## TbB4 [P4/mbm]
r²SCAN0 results
elastic constant C33: 475 GPa
elastic constant C44: 118 GPa
elastic constant C66: 145 GPa

## fluorapatite (Ca5(PO4)3F)
DFT (r2SCAN) results
elastic constant C33: 193 GPa
elastic constant C44: 35.6 GPa
elastic constant C66: 51.5 GPa
observed: C33 180.5 GPa (fluorapatite, single crystal, 298 K), C44 44.3 GPa (fluorapatite, 298 K), C66 49.5 GPa (fluorapatite, single crystal, 298 K, natural crystal, ultrasonic pulse superposition)

## NaCl-type LiI
DFT (r2SCAN) results
elastic constant C33: 35.7 GPa
elastic constant C44: 15.6 GPa
elastic constant C66: 15.6 GPa
observed: C44 13.5 GPa (300 K)

## braunite (Mn7SiO12)
DFT (r2SCAN) results
elastic constant C33: 316 GPa
elastic constant C44: 78.0 GPa
elastic constant C66: 48.1 GPa

## layered perovskite Sr2RuO4
HSE06+D3 results
elastic constant C33: 285 GPa
elastic constant C44: 64.5 GPa
elastic constant C66: 62.3 GPa
observed: C33 257.2 GPa (tetragonal layered perovskite, single crystal, 4 K, resonant ultrasound spectroscopy), C44 69.5 GPa (tetragonal layered perovskite, single crystal, 4 K, resonant ultrasound spectroscopy), C66 65.5 GPa (tetragonal layered perovskite, single crystal, 4 K, resonant ultrasound spectroscopy)

## Nb2SnC MAX phase [P63/mmc]
r²SCAN+D3 results
elastic constant C33: 281 GPa
elastic constant C44: 113 GPa
elastic constant C66: 82.1 GPa

## rock-salt LiCl
PBE+D3 results
elastic constant C33: 68.4 GPa
elastic constant C44: 27.9 GPa
elastic constant C66: 27.9 GPa
observed: C44 24.6 GPa (NaCl structure, single crystal, 298 K, adiabatic, ultrasonic)

## ZnAl2O4 spinel [Fd-3m]
revPBE results
elastic constant C33: 261 GPa
elastic constant C44: 133 GPa
elastic constant C66: 133 GPa
observed: C44 139 GPa (spinel, single crystal, 298 K, Brillouin scattering)

## zinc-blende CuI
AM05 results
elastic constant C33: 58.6 GPa
elastic constant C44: 25.2 GPa
elastic constant C66: 25.2 GPa
observed: C44 18.2 GPa (sphalerite)

## EuB6 [No. 221]
r²SCAN0 results
elastic constant C33: 456 GPa
elastic constant C44: 81.5 GPa
elastic constant C66: 81.5 GPa
observed: C44 60 GPa (single crystal, 200 K, ultrasonic)

## Cs2AgBiBr6 [Fm-3m]
HSEsol results
elastic constant C33: 44.5 GPa
elastic constant C44: 7.4 GPa
elastic constant C66: 7.4 GPa
observed: C44 10.1 GPa (single crystal, 293 K, Brillouin light scattering)

## rock-salt PbS
SCAN results
elastic constant C33: 138 GPa
elastic constant C44: 21.6 GPa
elastic constant C66: 21.6 GPa
observed: C44 25 GPa (single crystal)

## chalcopyrite ZnGeP2 [I-42d]
HSE06+D3 results
elastic constant C33: 142 GPa
elastic constant C44: 72.3 GPa
elastic constant C66: 70.8 GPa

## rock-salt YbSe [Fm-3m]
r²SCAN+D4 results
elastic constant C33: 154 GPa
elastic constant C44: 32.8 GPa
elastic constant C66: 32.8 GPa

## wurtzite CdS [No. 186]
DFT (r2SCAN) results
elastic constant C33: 93.1 GPa
elastic constant C44: 14.9 GPa
observed: C33 91.83 GPa (hexagonal, single crystal, 298 K), C44 15.04 GPa (hexagonal, single crystal, constant electric field)

## NaBrO3 [P213]
r²SCAN+rVV10 results
elastic constant C33: 70.7 GPa
elastic constant C44: 17.6 GPa
elastic constant C66: 17.6 GPa
observed: C44 15 GPa (cubic, single crystal, 298 K)

## tetragonal BaWO4
LAK results
elastic constant C33: 91.3 GPa
elastic constant C44: 30.5 GPa
elastic constant C66: 39.0 GPa

## ScF3 [No. 221]
DFT (PBEsol) results
elastic constant C33: 253 GPa
elastic constant C44: 18.4 GPa
elastic constant C66: 18.4 GPa

## C [Fd-3m]
r²SCANh results
elastic constant C33: 1137 GPa
elastic constant C44: 603 GPa
elastic constant C66: 603 GPa
observed: C44 578 GPa (diamond, single crystal, 298 K, adiabatic)

## alpha-BeH2
vdW-DF-cx results
elastic constant C33: 90.6 GPa
elastic constant C44: 31.1 GPa
elastic constant C66: 24.8 GPa

## europium iron garnet (Eu3Fe5O12)
r²SCAN0 results
elastic constant C33: 287 GPa
elastic constant C44: 79.8 GPa
elastic constant C66: 79.8 GPa
observed: C44 76.2 GPa (garnet, single crystal, 300 K)

## orthorhombic YTiO3
r²SCAN+D4 results
elastic constant C33: 300 GPa
elastic constant C44: 76.6 GPa
elastic constant C66: 102 GPa

## Ni3Sn4 [No. 12]
BEEF-vdW results
elastic constant C33: 150 GPa
elastic constant C44: 56.2 GPa
elastic constant C66: 41.7 GPa

## BaMn2P2 [I4/mmm]
DFT (PBEsol) results
elastic constant C33: 122 GPa
elastic constant C44: 57.5 GPa
elastic constant C66: 86.3 GPa